DFT results

Task: estimate the PET-OMat-S+D3(BJ) (machine-learned potential) result for monoclinic Bi5SbSeTe8 (Cm, no. 8).
Answer: lowest optical phonon frequency at Γ (imaginary shown as negative) 34.88 1/cm

Q: What does PBEsol give for a neutral Ga vacancy in InGaAlAs3 (Pmm2) (24-atom cell, from the pure elements) (remark: doubtful: it includes the strain energy of another functional's geometry)?
A: The ΔEf is 3.0 eV.

Q: What does PBE+D3(BJ) give for a neutral Se vacancy (site 3 of 4) in Hf3TiS4Se4 (P3m1) (48-atom cell)?
A: The mean outward displacement of first-shell atoms from the defect site is 0.248 Å and the largest host-atom relaxation distance is 0.268 Å.

Task: estimate the r2SCAN result for a neutral Al-on-Ga antisite (site 2 of 4) in Ga4AlPAs4 (Cm) (30-atom cell, from the pure elements) (remark: doubtful: it includes the strain energy of another functional's geometry).
Answer: ΔEf -0.4 eV

Q: What does vdW-DF2 give for a neutral W-on-Se antisite (site 2 of 3) in NbWSSe3 (P3m1) (24-atom cell)?
A: The mean density of states in a window of roughly ±0.4 eV centred on EF is 0.440 states/eV per atom.

Task: estimate the PBE+D4 result for a neutral Se vacancy (next to 1 Cd and 3 Hg) in trigonal CdHgSe2 (P3m1, no. 156) (36-atom host supercell, chemical potentials taken from the elemental phases) (remark: doubtful: it includes the strain energy of another functional's geometry).
Answer: ΔEf 1.6 eV

Q: What does LDA give for an O dopant on a N site (site 1 of 3) in rhombohedral Zr6CN3 (R3, no. 146) (1 out of 9) (remark: doubtful: it includes the strain energy of another functional's geometry)?
A: The substitutional energy is -1.8 eV.

Task: estimate the LDA result for orthorhombic TaNbAsP (Imm2, no. 44) (remark: doubtful: it includes the strain energy of another functional's geometry).
Answer: E_f -0.9 eV/atom

Q: What does PBE+D3(BJ) give for SnReS4 (P3m1)?
A: The cell length a is 6.828 Å and the length of lattice vector c is 11.67 Å.

Task: estimate the optB88-vdW result for a nanosheet of monoclinic Mo2SSe3 (Cm, no. 8) (1-layer slab) (remark: doubtful).
Answer: CBM depth below vacuum 3.9 eV

Task: estimate the PBE result for a Si dopant on a N site (next to 3 Al and 3 Y) in rhombohedral Y2ScAlN4 (R-3m, no. 166) (1 out of 16).
Answer: cell length a 3.390 Å, length of lattice vector c 32.36 Å, ⟨d⟩ from the doped site to its 6 NNs 2.543 Å and per-atom volume change ΔV/V0 8.356 %

Q: What does PBE give for monoclinic AlGa2Nb3N8 (Pm, no. 6)?
A: The mixing enthalpy with respect to Pm Ga3Nb3N8 and Pm Al3Nb3N8 is -1.190 meV atom⁻¹.

Q: What does PBEsol give for a (11-20)-oriented rhombohedral Ag2Al5 surface (R-3m, no. 166) (film 4.3 angstroms in thickness) (remark: doubtful: the cells may differ in a second way, such as a distortion that only some of them made, so their differences needn't come from the stated change)?
A: The surface energy is 1.1 J m⁻².

Q: What does MACE-MPA-0 (machine-learned potential) give for orthorhombic Fe3NiB2 (Fmm2, no. 42) (remark: without LO-TO splitting)?
A: The highest phonon wavenumber at q = 0 (without LO–TO splitting) is 496 1/cm.

Q: What does PBEsol give for a (11-20)-oriented 2H-AlP surface (film 5.8 angstroms in thickness)?
A: The theoretical energy gap is 1.2 eV.
Experiment gives bulk AlP (F-43m) a band gap of 2.49 eV (300 K, indirect).

Q: What does LDA give for a nanosheet of monoclinic SnGeSb4Se8 (C2/m, no. 12) (2 layers thick)?
A: The IP is 5.5 eV.

Task: estimate the PBE result for full-Heusler FeCo2Ge.
Answer: average band velocity magnitude at EF 3.273 10⁵ m/s and maximum atom-resolved spin moment 2.895 μB

Task: estimate the PBE result for a (100)-oriented orthorhombic GeSi5 surface (Imm2, no. 44) (5.8 Å slab, dangling bonds saturated with H).
Answer: IP 4.8 eV

Task: estimate the PBE result for tetragonal C (I4_1/amd, no. 141) (ε_biaxial = -1%, strain plane (001)).
Answer: theoretical maximum gap around the Fermi energy 3.949 eV and theoretical energy separation between the highest filled and lowest empty states 3.949 eV
Experimentally, unstrained C (diamond) has a band gap of 5.47 eV (near room temperature).

Q: What does PBE+D3(BJ) give for a nanosheet of 1T-VTe2 (1-layer slab)?
A: The magnetic moment is 0.2 μ_B/atom.

Task: estimate the rVV10 result for Al substituting for Mo in 2H-MoS2 (P63/mmc) (1 in 8).
Answer: cell length a 3.248 Å, length of lattice vector c 12.28 Å, ⟨d⟩ from the doped site to its 6 NNs 2.432 Å and per-atom volume change ΔV/V0 0.908 %

Task: estimate the LDA result for a neutral O vacancy (site 6 of 6) in NbTi3O8 (Pmm2) (24-atom cell).
Answer: mean density of states in a window of roughly ±0.4 eV centred on EF 0.487 states/eV per atom

Q: What does PBEsol give for a neutral Mo vacancy (next to 4 S and 2 Se) in monoclinic WMo3S5Se3 (Pm, no. 6) (24-atom host supercell, chemical potentials taken from the elemental phases) (remark: doubtful: it includes the strain energy of another functional's geometry)?
A: The ΔEf is 5.8 eV.

Task: estimate the PBEsol result for neutral antisite Al on the Cu sublattice (next to 4 Al, 3 Cu, 1 Pd and 2 Sn) in monoclinic PdCu4Al4Sn (Cm, no. 8) (30-atom host supercell, chemical potentials taken from the elemental phases).
Answer: ΔEf 0.8 eV

Q: What does r2SCAN+D3(BJ)-ATM give for a (100)-oriented tetragonal ZrOS surface (film 10.7 angstroms in thickness)?
A: The surface energy is 1.2 J m⁻².

Task: estimate the rev-vdW-DF2 result for the (001) surface of HfZr2N3 (I4/mmm) (13.7 Å film).
Answer: theoretical energy gap 0.0 eV

Task: estimate the HSE06@PBE result for a (11-20)-oriented rhombohedral BAlNP surface (R3m, no. 160) (film 4.7 angstroms in thickness).
Answer: CBM depth below vacuum 4.3 eV

Q: What does PBE give for the (001) surface of InTe (Fm-3m) (18.5 Å film) (remark: doubtful: it includes the strain energy of another functional's geometry)?
A: The surface energy is 0.1 J m⁻².

Q: What does rSCAN give for a neutral Mg-on-Zn antisite in ZnMgSeTe (P3m1) (36-atom cell, from the pure elements) (remark: doubtful: it includes the strain energy of another functional's geometry)?
A: The ΔEf is -1.5 eV.

Q: What does PET-OMat-S (machine-learned potential) give for the (010) surface of Al2InGaTe3Se (Immm) (5.8 Å film)?
A: The surface energy is 0.1 J m⁻².

Task: estimate the PET-OMat-S (machine-learned potential) result for tetragonal Co2PtAl (I4/mmm, no. 139).
Answer: E_f -0.4 eV/atom

Task: estimate the PBEsol result for tetragonal TaP (I4_1md, no. 109).
Answer: cell length a 3.311 Å, length of lattice vector c 11.29 Å, density 11.38 g cm⁻³, mean distance to the closest neighbouring atom 2.511 Å and smallest interatomic separation 2.511 Å
Measurements on it find a = 3.317, c = 11.33 Å and a density of 11.15 g/cm³ (tetragonal).